| Compound | Symmetry | Case | Method | Remark | Result | observed |
|---|---|---|---|---|---|---|
| C₆H₁₅N₃O₇ | P2₁, no. 4 | at a pressure of 1 GPa | r2SCAN+D3(BJ) | - | V/N 7.9 Å3/atom | C6H15N3O7 (P21) at ambient pressure: volume 8.63 Å³/atom (98 K, diffraction) |
| In₂Pd₆Sc | P6̄2m, no. 189 | - | r2SCAN-L | - | V/N 17.0 Å3/atom | - |
| Hg₂CdMgSe₄ | R3m, no. 160 | R3m ordered phase, 10% dissimilar pairs | HSE06 | - | mass per unit volume 6.203 g/cm^3; average nearest-neighbor distance 2.635 Å; a 4.329 Å; c 84.49 Å | - |
| Ni₃CoSiGe | P3m1, no. 156 | at a pressure of 9 GPa | r2SCAN | - | V/N 10.6 Å3/atom | - |
| HgCd₂Mg₃Se₆ | P3m1, no. 156 | at a pressure of 8 GPa | BLYP | - | hole effective mass m_h* harmonically averaged over directions 0.364 m_e | - |
| Sn₂Ni₃Cu₂ | Cm, no. 8 | strained +4.5% in shear between [100] and [010] | r2SCAN-L | - | D(E) averaged from about 0.2 eV below to about 0.2 eV above E_F 0.629 states/eV per atom | - |
| MgC₂ | P4₂/mnm, no. 136 | (110) biaxial strain, ε = +1.5% | HSE06 | - | perpendicular strain ε_⊥ along the (110) normal -0.412 % | - |
| Co₅FeMn₆ | Immm, no. 71 | - | r2SCAN | - | theoretical electronic band gap 0.00 eV | - |
| InCu₆V | P4/mmm, no. 123 | - | PBEsol | not the ground state | polycrystalline transverse sound velocity 2.320 km s⁻¹; Debye temperature derived from elastic moduli 331.7 K | - |
| BaZrO3 | Pm-3m | on the lattice of BaNpO3 | PBEsol+U | - | Poisson's ratio (Hill) 0.165; longitudinal acoustic velocity (polycrystalline average) 5.432 km s⁻¹; polycrystalline transverse sound velocity 3.440 km s⁻¹; Debye temperature derived from elastic moduli 436.9 K | unstrained BaZrO3 (Pm-3m): Poisson's ratio 0.237 (polycrystal, 96% dense, 298 K), Debye temperature 544 K (from elastic constants, ultrasonic pulse echo) |
| In₂Co | Fddd, no. 70 | at a pressure of 5 GPa | r2SCAN | - | longest Co bond length in the first coordination shell 2.710 Å; volume change -4.461 % | - |
| Mo₂WSe₄Te₂ | P3m1, no. 156 | - | LDA | - | average electron effective mass 0.70 m_e | - |
| V₅Ba₅O₁₄ | P3̄m1, no. 164 | (0001) biaxial strain, ε = +1.5% | vdW-DF2 | - | maximum spin magnetic moment on a single atom 1.799 μ_B | - |
| ZrZnO₃ | I4/mcm, no. 140 | - | r2SCAN | doubtful | hole effective mass m_h* harmonically averaged over directions 1.165 m_e | - |
| BiTeF | P3m1, no. 156 | - | TASK | - | average electron effective mass 0.18 m_e | - |
| SnCuO₃ | R3̄, no. 148 | - | r2SCAN | - | D(E) averaged from about 0.2 eV below to about 0.2 eV above E_F 0.604 states/eV per atom; spin polarisation near the Fermi level -100 %; maximum spin magnetic moment on a single atom 0.659 μ_B | - |
| VF3 | Pm-3m | spins up-down-up-down | LDA | - | D(E) averaged from about 0.4 eV below to about 0.4 eV above E_F 0.722 states/eV per atom; maximum spin magnetic moment on a single atom 1.367 μ_B; energy relative to the ferromagnetically initialized solution 19.46 meV per V atom | - |
| Ga₂MgSiAs₄ | Aem2, no. 39 | - | LDA | doubtful: it includes the strain energy of another functional's geometry | energy relative to the ordered I4̄2m structure 24.04 meV per atom | - |
| Sn₂AgNi | P2₁/m, no. 11 | -3% [010] uniaxial strain | HSE06 | - | V/N 19.3 Å3/atom | - |
| C₆H₁₂S₂ | P1̄, no. 2 | - | r2SCAN+D3(BJ) | doubtful | hole effective mass m_h* harmonically averaged over directions 5.257 m_e | - |
| AlAgNiHf | F4̄3m, no. 216 | - | HSE12 | - | theoretical electronic band gap 0.00 eV | - |
| In₅AuSc | P4/mmm, no. 123 | [001] axis strained by -3%, remaining dimensions unchanged | HLE17 | - | theoretical electronic band gap 0.00 eV | - |
| Na2ScBiSe2S2 | P2/m | +1.5% biaxial strain in the (001) plane | HSE06 | - | V/N 24.0 Å3/atom | - |
| WNbSi4C6 | P3m1 | - | r2SCAN | - | V/N 11.4 Å3/atom | - |
| Hg₃CdS₄ | P4̄3m, no. 215 | - | rSCAN | doubtful: it includes the strain energy of another functional's geometry | ΔE_f -0.40 eV/atom | - |
| HgMg2ZnTe4 | Pmm2 | - | MS1 | - | ΔE_f -0.64 eV/atom | - |
| ICl3 | P-1 | at 1.5 GPa | LDA | doubtful | average electron effective mass 0.53 m_e | - |
| TaOBr₃ | Aem2, no. 39 | - | rev-vdW-DF2 | - | average electron effective mass 2.84 m_e | - |
| Al₃AgPr | I4mm, no. 107 | (100) biaxial strain, ε = -0.75% | PBEsol+U | - | magnetic moment per atom 0.41 μ_B/atom | - |
| Ni₂IrTiGe₂ | P4mm, no. 99 | - | HSE06 | - | ΔE_f -0.39 eV/atom | - |
| MnS | Cmc2₁, no. 36 | - | PBEsol | - | V/N 19.3 Å3/atom | MnS (F-43m): volume 21.95 Å³/atom (diffraction) |
| AlIn₃ScN₅ | Imm2, no. 44 | - | PBEsol | without LO-TO splitting | ω_max(Γ) 652 cm^-1 | - |